HSE06 hybrid DFT run on Ca5Bi2O2 (P4/mmm), +3.6% biaxial strain in the (001) plane finished: lattice constant a = 4.962 Å, lattice constant c = 9.373 Å, density = 4.679 g/cm³, mean distance to the nearest neighbour = 2.612 Å, shortest distance from Ca to its first shell of neighbours = 2.242 Å, longest distance from Ca to its first shell of neighbours = 2.506 Å
r2SCAN meta-GGA run on monoclinic TlInSe (C2/m) finished: lattice constant a = 13.20 Å, lattice constant b = 4.244 Å, lattice constant c = 7.809 Å, density = 7.235 g/cm³, mean distance to the nearest neighbour = 2.890 Å, β of the conventional cell = 123.3 °
r2SCAN meta-GGA run on tetragonal WNi4 (I4/m) finished: lattice constant a = 5.684 Å, lattice constant c = 3.515 Å, density = 12.24 g/cm³, mean distance to the nearest neighbour = 2.509 Å [observed: a = 5.73, c = 3.553 Å (tetragonal b.c., ordered, X-ray diffraction)]
r2SCAN meta-GGA run on orthorhombic Ti2Nb2CoAl7 (Imm2) finished: lattice constant a = 3.917 Å, lattice constant b = 3.928 Å, lattice constant c = 23.99 Å, density = 4.763 g/cm³, mean distance to the nearest neighbour = 2.715 Å
r2SCAN meta-GGA run on orthorhombic Co5Al6 (Immm) finished: lattice constant a = 4.002 Å, lattice constant b = 5.564 Å, lattice constant c = 11.98 Å, density = 5.682 g/cm³, mean distance to the nearest neighbour = 2.425 Å
r2SCAN meta-GGA run on tetragonal HfTiAg (I4mm) finished: lattice constant a = 3.099 Å, lattice constant c = 11.70 Å, density = 9.883 g/cm³, mean distance to the nearest neighbour = 2.877 Å, shortest distance from Ag to another atom = 2.855 Å
r2SCAN meta-GGA run on trigonal CuPdAu7 (P312) finished: lattice constant a = 4.988 Å, lattice constant c = 6.970 Å, density = 17.12 g/cm³, mean distance to the nearest neighbour = 2.806 Å
HSE06 hybrid DFT run on stannite Cu2CdSiTe4, +1.2% biaxial strain in the (110) plane finished: lattice constant a = 6.166 Å, lattice constant c = 12.05 Å, density = 5.643 g/cm³, mean distance to the nearest neighbour = 2.598 Å, shortest distance from Cd to its first shell of neighbours = 2.847 Å, longest distance from Cd to its first shell of neighbours = 2.869 Å [observed: unstrained Cu2CdSiTe4 (tetragonal, I-42m): a = 6.12, c = 11.79 Å, density = 5.8811 g/cm³ (calculated from X-ray cell)]
r2SCAN+D3(BJ) run on C12H24MnN6O2S4 (P21/c) finished: lattice constant a = 10.92 Å, lattice constant b = 7.220 Å, lattice constant c = 13.79 Å, density = 1.532 g/cm³, mean distance to the nearest neighbour = 1.171 Å, β of the conventional cell = 111.2 ° [observed: a = 11.245, b = 7.413, c = 13.846 Å (single crystal, 301 K, single-crystal X-ray diffraction, on the paper's own axes)]
DFT (PBEsol) run on orthorhombic MnFePtNi (Pmmm), -0.75% biaxial strain in the (001) plane finished: lattice constant a = 3.612 Å, lattice constant b = 3.634 Å, lattice constant c = 3.707 Å, density = 12.44 g/cm³, mean distance to the nearest neighbour = 2.562 Å, shortest distance from Pt to its first shell of neighbours = 2.562 Å
DFT (PBEsol) run on RbMnSe2 (I-4m2) finished: lattice constant a = 3.944 Å, lattice constant c = 13.85 Å, density = 4.601 g/cm³, mean distance to the nearest neighbour = 2.672 Å
r2SCAN meta-GGA run on Zn2InSb2 (I4/mmm), +2.4% biaxial strain in the (110) plane finished: lattice constant a = 4.035 Å, lattice constant c = 15.89 Å, density = 6.289 g/cm³, mean distance to the nearest neighbour = 2.884 Å, shortest distance from Sb to its first shell of neighbours = 2.730 Å, longest distance from Sb to its first shell of neighbours = 2.730 Å
r2SCAN+D3(BJ) run on C2H7ClN4O5 (P21/c), at 2 GPa finished: lattice constant a = 7.897 Å, lattice constant b = 9.125 Å, lattice constant c = 9.355 Å, density = 2.078 g/cm³, mean distance to the nearest neighbour = 1.166 Å, shortest distance from H to its first shell of neighbours = 1.008 Å
r2SCAN meta-GGA run on orthorhombic Mn5Al6 (Immm) finished: lattice constant a = 4.122 Å, lattice constant b = 6.221 Å, lattice constant c = 12.16 Å, density = 4.650 g/cm³, mean distance to the nearest neighbour = 2.557 Å
DFT (PBEsol) run on NiAg2Mn2O6 (R3) finished: lattice constant a = 4.968 Å, lattice constant c = 17.14 Å, density = 6.531 g/cm³, mean distance to the nearest neighbour = 2.009 Å
DFT (PBEsol) run on tetragonal FeRu4In5 (P4/mmm), at 2.5 GPa finished: lattice constant a = 3.183 Å, lattice constant c = 15.64 Å, density = 10.84 g/cm³, mean distance to the nearest neighbour = 2.731 Å, shortest distance from In to its first shell of neighbours = 2.712 Å, longest distance from In to its first shell of neighbours = 3.183 Å
r2SCAN meta-GGA run on Zr5Ge3 (P63/mcm) finished: lattice constant a = 8.078 Å, lattice constant c = 5.618 Å, density = 7.050 g/cm³, mean distance to the nearest neighbour = 2.769 Å, shortest distance from Zr to its first shell of neighbours = 2.756 Å, longest distance from Zr to its first shell of neighbours = 3.562 Å [observed: a = 7.99 Å (Mn5Si3 type, at 31.2% Ge), density = 7.29 g/cm³ (Mn5Si3 type, x-ray density)]
HSE06 hybrid DFT run on tetragonal Ti2FePdBi2 (I-42d), at 2.5 GPa finished: lattice constant a = 6.105 Å, lattice constant c = 12.04 Å, density = 10.00 g/cm³, mean distance to the nearest neighbour = 2.593 Å, mean distance from the Bi site to its 10 nearest neighbours = 2.877 Å
r2SCAN meta-GGA run on Fe3Ni7 (C2/m), +3% biaxial strain in the (001) plane finished: lattice constant a = 13.15 Å, lattice constant b = 3.640 Å, lattice constant c = 4.897 Å, density = 8.460 g/cm³, mean distance to the nearest neighbour = 2.440 Å, shortest distance from Fe to its first shell of neighbours = 2.433 Å
r2SCAN+D3(BJ) run on monoclinic C5H4N2O2 (P21/m), at 1 GPa finished: lattice constant a = 5.818 Å, lattice constant b = 5.832 Å, lattice constant c = 7.390 Å, density = 1.762 g/cm³, mean distance to the nearest neighbour = 1.155 Å, shortest distance from C to its first shell of neighbours = 1.077 Å [observed: C5H4N2O2 (P21/m): a = 6.008, b = 6.352, c = 7.483 Å (single crystal, 293 K, single-crystal X-ray diffraction, on the paper's own axes)]
HSE06+D3 run on triclinic C12H10Cl2ZnN2O4 (P-1) finished: lattice constant a = 3.607 Å, lattice constant b = 6.590 Å, lattice constant c = 14.02 Å, density = 1.951 g/cm³, mean distance to the nearest neighbour = 1.253 Å
HSE06 hybrid DFT run on trigonal CsCdCoH6 (P312), at 9 GPa finished: lattice constant a = 4.562 Å, lattice constant c = 5.733 Å, density = 4.988 g/cm³, mean distance to the nearest neighbour = 1.680 Å, shortest distance from H to its first shell of neighbours = 1.509 Å, longest distance from H to its first shell of neighbours = 1.509 Å
r2SCAN meta-GGA run on ScSb3Se4Te2, sheet, +3% uniaxial strain in its plane, at right angles to a shortest lattice vector finished: lattice constant a = 4.043 Å, lattice constant b = 7.368 Å, mean distance to the nearest neighbour = 2.780 Å, height between the outermost atoms = 6.792 Å, shortest distance from Se to its first shell of neighbours = 2.680 Å, longest distance from Se to its first shell of neighbours = 3.297 Å
r2SCAN+rVV10 run on monoclinic MgZn2Cl6 (C2/m), -2.25% biaxial strain in the (001) plane finished: lattice constant a = 15.18 Å, lattice constant b = 3.484 Å, lattice constant c = 7.310 Å, density = 3.242 g/cm³, mean distance to the nearest neighbour = 2.449 Å, shortest distance from Zn to its first shell of neighbours = 2.438 Å
r2SCAN meta-GGA run on trigonal CoPtF6 (P-31c) finished: lattice constant a = 4.885 Å, lattice constant c = 9.178 Å, density = 6.444 g/cm³, mean distance to the nearest neighbour = 1.964 Å [observed: CoPtF6 (LiSbF6 type, R-3): density = 6.09 g/cm³ (powder)]
r2SCAN meta-GGA run on orthorhombic Ba5ZnCd5 (Amm2), +1% biaxial strain in the (001) plane finished: lattice constant a = 11.67 Å, lattice constant b = 6.346 Å, lattice constant c = 10.66 Å, density = 5.529 g/cm³, mean distance to the nearest neighbour = 3.277 Å, shortest distance from Zn to its first shell of neighbours = 2.836 Å
DFT (PBEsol) run on rhombohedral Ti3VCrN5 (R3m) finished: lattice constant a = 2.954 Å, lattice constant c = 35.45 Å, density = 5.887 g/cm³, mean distance to the nearest neighbour = 2.065 Å, shortest distance from Ti to its first shell of neighbours = 2.083 Å, longest distance from Ti to its first shell of neighbours = 2.102 Å
r2SCAN meta-GGA run on hexagonal HfZrAl (P63/mmc) finished: lattice constant a = 4.857 Å, lattice constant c = 5.918 Å, density = 8.151 g/cm³, mean distance to the nearest neighbour = 2.856 Å
r2SCAN meta-GGA run on orthorhombic Ag2CuF4 (Cmce), -0.5% biaxial strain in the (001) plane finished: lattice constant a = 9.181 Å, lattice constant b = 7.673 Å, lattice constant c = 6.122 Å, density = 5.471 g/cm³, mean distance to the nearest neighbour = 2.026 Å, shortest distance from Ag to its first shell of neighbours = 2.373 Å
r2SCAN meta-GGA run on orthorhombic LaSc3O6 (Imm2), +0.5% biaxial strain in the (010) plane finished: lattice constant a = 5.741 Å, lattice constant b = 7.978 Å, lattice constant c = 5.527 Å, density = 4.851 g/cm³, mean distance to the nearest neighbour = 2.101 Å, shortest distance from O to its first shell of neighbours = 2.085 Å
r2SCAN meta-GGA run on orthorhombic LaRhSi2 (Cmcm), +2% uniaxial strain along [010] finished: lattice constant a = 4.318 Å, lattice constant b = 17.30 Å, lattice constant c = 4.163 Å, density = 6.364 g/cm³, mean distance to the nearest neighbour = 2.614 Å, shortest distance from Si to its first shell of neighbours = 2.413 Å
r2SCAN meta-GGA run on Pt4GeTe5 (R-3m) finished: lattice constant a = 3.977 Å, lattice constant c = 48.21 Å, density = 11.25 g/cm³, mean distance to the nearest neighbour = 2.777 Å, shortest distance from Te to its first shell of neighbours = 2.743 Å, longest distance from Te to its first shell of neighbours = 2.915 Å